Compound & Space group & Case & Theory & Remark & Result & experimental value \\
\hline
Nb3MoN4 & Amm2 & - & MS2 & - & N(E) within ~0.4 eV of E_F 0.295 states/eV per atom & - \\
LaYAl2 & P4/mmm & gallium-on-aluminum substitution, on 1 of 16 sublattice sites & DFT (r2SCAN) & - & N(E) within ~0.4 eV of E_F 0.458 states/eV per atom & - \\
BaMgIn3 & I4mm & - & hybrid DFT (HSE06) & - & N(E) within ~0.4 eV of E_F 0.284 states/eV per atom & - \\
ordered Ga2.5Al1.5N3P & Cm & tin-on-phosphorus substitution (next to 3 Al and 1 Ga), on 1 of 4 sublattice sites & DFT-LDA & - & N(E) within ~0.4 eV of E_F 0.054 states/eV per atom & - \\
MoPd3 & I4/mmm & - & DFT (PBEsol) & - & N(E) within ~0.4 eV of E_F 0.774 states/eV per atom & - \\
MnGa4 & R-3m & - & HISS & - & N(E) within ~0.4 eV of E_F 0.207 states/eV per atom; largest local magnetic moment (spin contribution) 2.970 Bohr magnetons & MnGa4 (cubic PtHg4 type, Im-3m): ordered moment 0.8 μB (for Mn, 1.5 K, neutron powder diffraction) \\
Sr2TiOsO6 & Fm-3m & fluorine-on-oxygen substitution, on 1 of 18 sublattice sites & HISS & doubtful: the cells may be in different spin or electronic states, so their differences needn't come from the stated change & N(E) within ~0.4 eV of E_F 0.115 states/eV per atom & - \\
Sr3ZrAl2O9 & P-3m1 & Zn substituting for Al, 1 in 4 & DFT (PBEsol) & - & N(E) within ~0.4 eV of E_F 0.642 states/eV per atom & - \\